Calculated properties

When Li3(OH)2I (space group Pmmn, orthorhombic) is calculated with r2SCAN+D4, the ΔE_f is -1.59 eV atom⁻¹.

When HfTaB4 (space group Immm, orthorhombic) is calculated with r²SCAN, the ΔE_f is -0.88 eV atom⁻¹.

We ran r²SCAN on CaRhGe2 (space group Cmcm) and found that its ΔE_f is -0.69 eV atom⁻¹.

We ran r²SCAN on Ba2AuCdPb6 (space group Amm2, orthorhombic) and found that its ΔE_f is -0.42 eV atom⁻¹.

We ran r²SCAN on TiTaH4 (space group I4_1/amd, tetragonal) and found that its ΔE_f is -0.35 eV atom⁻¹.

When SrBeGe (space group P63/mmc) is calculated with r2SCAN+rVV10, the ΔE_f is -0.47 eV atom⁻¹.

We ran r2SCAN+rVV10 on TiSnF6 (space group R-3, rhombohedral) and found that its ΔE_f is -3.20 eV atom⁻¹.

When HfIrH3 (space group Cmcm) is calculated with r²SCAN, the ΔE_f is -0.44 eV atom⁻¹.

When Na3(N3)2F (space group Immm, orthorhombic) is calculated with HSE06, the ΔE_f is -0.54 eV atom⁻¹.

When AgNO3·H2O (space group C2, monoclinic) is calculated with r2SCAN+D4, the ΔE_f is -0.58 eV atom⁻¹.

We ran PBEsol on LaBiO2Cl2 (space group P4mm, tetragonal) and found that its ΔE_f is -2.28 eV atom⁻¹.

When IrSnAs (space group F-43m, cubic) is calculated with r²SCAN, the ΔE_f is -0.15 eV atom⁻¹.

We ran r²SCAN on Ac2ZnO4 (space group I4/mmm, tetragonal) and found that its ΔE_f is -3.02 eV atom⁻¹.

We ran r²SCAN on Tl4ZnCl6 (space group R-3c) and found that its ΔE_f is -1.23 eV atom⁻¹.

When ThRu (space group Pm-3m, cubic) is calculated with r²SCAN, the ΔE_f is -0.33 eV atom⁻¹. Experiment gives ThRu (orthorhombic, Cmcm) a formation enthalpy of -121.8 kJ/mol (298 K).

When PbZn2S2 (space group P3m1, trigonal) is calculated with PBEsol, the ΔE_f is -0.55 eV atom⁻¹.

We ran r2SCAN+U on Li2CoO3 (space group Fddd, orthorhombic) and found that its ΔE_f is -1.68 eV atom⁻¹.

We ran r2SCAN+rVV10 on Zr2S (space group P-3m1, trigonal) and found that its ΔE_f is -1.27 eV atom⁻¹.

When Hg8Sb3O4F15 (space group P1) is calculated with r²SCAN, the ΔE_f is -1.71 eV atom⁻¹.

When rock-salt ThC (space group Fm-3m) is calculated with vdW-DF3-opt2, the ΔE_f is -0.36 eV atom⁻¹. When it is measured, the formation enthalpy is -123.8 kJ/mol (298 K, standard enthalpy of formation).

We ran r²SCAN on K2MgH4 (space group I4/mmm, tetragonal) and found that its ΔE_f is -0.35 eV atom⁻¹.

We ran r²SCAN on tantalum monohydride (space group P4/nmm, tetragonal) and found that its ΔE_f is -0.19 eV atom⁻¹.

We ran r²SCAN on LuPaO4 (space group R-3m) and found that its ΔE_f is -3.96 eV atom⁻¹.

When Li2ZnGe3 (space group P3m1, trigonal) is calculated with r²SCAN, the ΔE_f is -0.22 eV atom⁻¹.